Computed values

Crystal & Space group & System & measured & Method & Remark & Result \\
\hline
gas-phase dissociative ionization e⁻ + P(vinyl)2 → P(vinyl)⁺ (rearranged) + C2H3 + 2 e⁻ & - & - & - & PBE0-D3(BJ)//ωB97X-D3(BJ) & not checked against measurements & thermodynamic energy threshold E$_{thr}$ at 0 K 12.03 eV \\
bare C54-TiSi2(001) versus amorphous HfO2 with 6.7 OH per nm² & - & initial uptake of MoO2Cl2 after the inhibitor (dimethylamino)trimethylsilane (100 Pa; a layer with a one-molecule gap in each cell wherever it stays), precursor at 10 Pa & - & transition-state theory on optB88-vdW//r2SCAN+rVV10 (no better than guessing on published processes) & r2SCAN+rVV10 missed its lab check on sticking probabilities; first steps on ideal surfaces, not a film's selectivity; one patch of a glass that a learned potential made; the slab has a lower form; this approach missed its lab check on selectivity & log10(rate on TiSi$_{2}$(001) / rate on HfO$_{2}$) at 250 °C 0.0 \\
CHCC(a) → CCC(a) + H(a) on the Si-terminated (10-12) face of NbSi$_{2}$ & - & - & - & harmonic transition-state theory on r2SCAN+rVV10//rev-vdW-DF2 & the same calculation in rev-vdW-DF2 missed its lab check on barriers; the surface itself rearranges & log10(k$_{1}$/s⁻¹), forward step, T = 200 °C 1.0; log10(k$_{1}$/s⁻¹), forward step, T = 300 °C 3.0; log10(k$_{1}$/s⁻¹), forward step, T = 400 °C 4.5; log10 k$_{b}$ (s⁻¹ per site, unit coverages) at 300 °C 3.9 \\
gas-phase silylation reaction Co(CH$_{2}$CHCH$_{2}$)(CO)$_{3}$ + Si$_{2}$H$_{6}$ → Co(SiH$_{3}$)(CO)$_{3}$ + SiH$_{3}$CH$_{2}$CHCH$_{2}$ & - & - & - & ωB97X-D3(BJ) & - & r(Co–Si) for the bond formed in the first product 2.32 Å; MBO of the newly formed Co–Si bond in product 1 0.73; net atomic charge of Co in the first product by Hirshfeld partitioning -0.08 e; r(Si–C) for the bond formed in the second product 1.88 Å; Si–C Mayer bond order in the second product (new bond) 1.03; charge on the silicon centre in the second product by Hirshfeld partitioning 0.31 e \\
gas-phase reaction Al(N(CH3)2)2(acac) → Al(CH3C(O)CHC(CH2)O)(N(CH3)2) + HN(CH3)2 & - & acac: acetylacetonate & - & PBE0-D3(BJ) & - & imaginary frequency of the transition state (magnitude) 1336 cm⁻¹; TS C···H distance (bond cleavage) 1.365 Å; TS Al···N distance (bond cleavage) 1.904 Å; N···H distance in the TS geometry (bond making) 1.454 Å \\
a-SiO$_{2}$ (4.1 OH/nm²) & - & surface O atom (bonded to H and Si, and to Mo of the adsorbate; donating an H bond to O; 0.9 Å below the adsorbate-free surface's top heavy atom) beside reacted Mo(NMe2)4 (turned into C8H25MoN4 (with H from the slab, on O)), θ = 0.69 nm⁻² & - & HSE06 ΔSCF on r2SCAN+rVV10 geometries & its lab check passed, but had no case like this; one small patch, and a learned potential made the glass; the surface is metastable, as it has a lower form; other products may be lower & O 1s core-level binding energy (CLBE, from the surface's pre-adsorption vacuum level, aligned to one measured peak) 537.98 eV; oxygen 1s core-electron binding energy shift (ΔCEBE) from the same level in the substrate -0.19 eV \\
Ag & Fm-3m, #225 & free-standing 1.23 nm thick (100) film, 6-atomic-layer film with current flowing along [011] at 300 K & - & RPBE on rescaled r2SCAN geometries & not checked against measurements & ballistic conductance divided by width (G$_{b}$/W) 13.2 G₀/nm; conductance per unit cross-section in the ballistic limit 0.812 ×10¹⁵ S/m²; per-area ballistic conductance ratio (G/A)/(G/A)_bulk 0.937; bulk-normalized conductivity (CRTA, same τ as bulk) 0.890 \\
OsAl & Pm-3m, #221 & fluorine hopping between interstitial positions & - & RPBE + harmonic transition-state theory on rescaled r2SCAN geometries and vibrations & not checked against measurements; most of the impurity would be trapped at vacancies, so a measured diffusivity would be lower & base-10 logarithm of the diffusivity D (m²/s) at 100 °C -12.6; base-10 logarithm of the diffusivity D (m²/s) at 400 °C -10.2; base-10 logarithm of the diffusivity D (m²/s) at 800 °C -9.0; diffusion E$_{a}$ (local Arrhenius slope, 400 °C) 0.41 eV; log10 of the diffusion pre-exponential factor D$_{0}$ (m²/s) at 400 °C -7.1 \\
elementary step *SiCl → *Cl + *Si on Ir(111) & - & - & - & r2SCAN+rVV10//rev-vdW-DF2 & the same calculation in rev-vdW-DF2 missed its lab check & reaction barrier measured from the adsorbed reactant 1.12 eV \\
CH$_{2}$NH(a) → CH$_{2}$N(a) + H(a) on the Si-terminated (111) face of NiSi$_{2}$ & - & - & - & harmonic transition-state theory on rev-vdW-DF2 & this method missed its lab check on barriers & log10(k$_{1}$/s⁻¹), forward step, T = 200 °C 2.8; log10(k$_{1}$/s⁻¹), forward step, T = 300 °C 4.6; log10(k$_{1}$/s⁻¹), forward step, T = 400 °C 5.8; log10 k$_{b}$ (s⁻¹ per site, unit coverages) at 300 °C 5.2; base-10 logarithm of the reactive sticking coefficient at 300 °C -1.0 \\
Re$_{2}$C & P6$_{3}$/mmc, #194 & - & a = 2.842, c = 9.858 Å (powder XRD) & DFT (r2SCAN) & - & lattice constant a 2.846 Å; length of lattice vector c 9.845 Å \\
HfO$_{2}$ (monoclinic, P21/c) with an overall Al cation-site occupancy of 12.5%, a compensating O-site vacancy fraction of 3.12% and dopants filling in sequence consecutive cation planes parallel to the polar phase's ac plane & - & unstrained Hf$_{28}$Al$_{4}$O$_{62}$ supercell & - & HSE06 on r2SCAN+rVV10 geometries & not checked against measurements & theoretical E$_{g}$ (counting any defect levels) 5.77 eV \\
amorphous In-Ga-Zn oxide (In:Ga:Zn = 2:2:1) & - & O atom (bonded to 1 In and 2 Ga at 1.85 to 2.11 Å) (the lower in coupling of 2 such), defect-free, quenched sample 5 & - & LAK on r2SCAN geometries & such values missed their lab check; a learned potential made the glass & ¹⁷O quadrupolar coupling constant C_Q 4.23 MHz \\
amorphous indium gallium zinc oxide (In:Ga:Zn = 4:1:1 in atomic ratio) with interstitial chlorine & - & site-averaged, Fermi level at the conduction band minimum (n-type limit), ½Cl$_{2}$ reference & - & DD-PBE0 & a learned potential made the glass; not checked against measurements & formation energy of the defect in the -1 charge state -0.75 eV \\
ScF$_{3}$(100) at its fivefold site & - & reaction Sc(Me2amd)* + F* + H(Me2amd)(g) → Sc(Me2amd)2* + HF(g) (Me2amd = N,N'-dimethylacetamidinate) at a top Sc atom (originally bonded to 5 F), simulation cell with a 1.62 nm² cross-section parallel to the surface & - & rev-vdW-DF2//r2SCAN+rVV10 & not checked against measurements; a state may be metastable; crowded by its periodic images & energy change on ligand uptake 1.49 eV \\
TiN(111), with a full layer of O in the places of the next N, and H on one O in three & - & reaction OH* + AcOH → OAc* + H2O (AcOH = acetic acid), 0.93 nm² cell & - & r2SCAN+rVV10 & this method missed its lab check on barriers; a lower path may exist; the saddle may be that of another motion & surface reaction barrier starting from the adsorbed state 2.55 eV; apparent activation energy relative to the separated reactants 1.58 eV \\
[Zn(NH$_{2}$OH)(H$_{2}$O)$_{5}$]^2+ + NH$_{2}$OH <=> [Zn(NH$_{2}$OH)$_{2}$(H$_{2}$O)$_{4}$]^2+ + H$_{2}$O (aqueous) & - & ligand, in any protonation state: hydroxylamine & - & r2SCAN-D4/SMD//B3LYP-D4 with no outer waters & the same calculation in ωB97M-V/SMD missed its lab check; the method's mean absolute error on like measurements is 8.8 log units; a structure keeps a stray imaginary mode & decadic logarithm of the complexation constant at 25 °C 3.0 \\
thermal ALD of Ru on Ru(10-15) from Ru(acac)2(CO)2, then SiH4 & - & doses: 10 Pa for 2 s then 100 Pa for 10 s, with 5 s purges, acac: acetylacetonate & - & a mean-field microkinetic model on optB88-vdW//rev-vdW-DF2 (worse than guessing on published processes) & this model missed its lab check; every site acts as a step edge in the model; the precursor already loosens a ligand as it lands; the model has no sink for the precursor's carbon, so any that stays limits growth; saturation is unsure, as dense layers rebuild the surface; no growth of Ru, with solid SiC favoured; that may be false, as this functional puts deposition too far uphill & net per-cycle Ru growth at 200 °C 0.00 atoms/nm² \\
WSi2 & I4/mmm & C11b structure, in tension along [101], other stresses relaxed & - & RPBE & - & true stress at 1% tensile strain 4.61 GPa; true stress at 2.5% tensile strain 10.9 GPa; true stress at 5% tensile strain 19.3 GPa; true stress at 7.5% tensile strain 25.8 GPa; true stress at 10% tensile strain 30.6 GPa \\
the gas-phase ligand exchange WOF4 + Al(CH3)3 → WO(CH3)F3 + Al(CH3)2F & - & - & - & ωB97M-V//ωB97X-D3(BJ) & not checked against measurements & 298 K reaction enthalpy -66.0 kJ/mol; Gibbs free energy of reaction at 100 °C and 1 bar -72.8 kJ/mol; Gibbs free energy of reaction at 200 °C and 1 bar -75.0 kJ/mol; Gibbs free energy of reaction at 300 °C and 1 bar -77.3 kJ/mol; Gibbs free energy of reaction at 400 °C and 1 bar -79.6 kJ/mol \\
wurtzite-type AlN with magnesium substituted on 25% and tantalum on 12.5% of the cation sites & - & (0001) film, equibiaxial strain -3%, one SQS realization, cell contents Al$_{30}$Mg$_{12}$Ta$_{6}$N$_{48}$ & - & DFT (r2SCAN) & not checked against measurements & c-axis longitudinal acoustic velocity with piezoelectric stiffening 8.53 km s⁻¹ \\
one HCl molecule interacting with a free-standing graphene sheet with a ring hexavacancy whose 6 edge atoms are each bonded to one H atom & - & physically adsorbed & - & r2SCAN+rVV10 & - & shortest interatomic distance between the molecule's chlorine and the sheet's hydrogen 3.02 Å; shortest interatomic distance between the molecule's chlorine and the sheet's carbon 3.51 Å; Cl-H bond length in the molecule 1.287 Å; maximum atomic displacement in the sheet 0.37 Å; total magnetic moment μ$_{tot}$ (spin contribution) 0.00 Bohr magnetons \\
NiAl & Pm-3m, #221 & free-standing 0.72 nm thick (100) film, 5-atomic-layer slab with two Al-terminated surfaces & - & DFT (r2SCAN) & not checked against measurements & E − E$_{bulk}$ per atom (0 K, μ of excess atoms set to that of metallic Al) 0.308 eV atom⁻¹; excess energy normalised by nominal surface area (T = 0 K, extra atoms referred to aluminum metal) 1.50 J/m2 \\
silver incorporated at one Si lattice site 6.1 Å beneath the CoSi$_{2}$(111) surface (Si-terminated) & - & - & - & RPBE on rescaled rev-vdW-DF2 geometries & the same calculation in rev-vdW-DF2 missed its lab check on pure metals; the thin clean slab is slightly more stable with its upper planes slid & ΔE$_{sub}$ (Ag from Ag(s), Si to Si(s)) 2.21 eV \\